First-principles data

With PET-OMAD-S (machine-learned potential), we obtain for tantalum diboride (TaB₂) [#166] a volume of 10.2 Å³/atom. Experiment gives TaB2 (P6/mmm) a volume of 8.98 Å³/atom (diffraction).
Calculations on BaSr2S3 [Immm] with r2SCAN meta-GGA yield a volume of 31.2 Å³/atom.